{"formula": "thiospinel CuTi2S4", "sg": "Fd-3m", "case": "+2% biaxial strain in the (001) plane", "experimental value": "unstrained CuTi2S4 (Fd-3m): volume = 17.89 Å³/atom (293 K, diffraction)", "xc": "DFT-r2SCAN", "average volume per atom [Å^3/atom]": 18.1}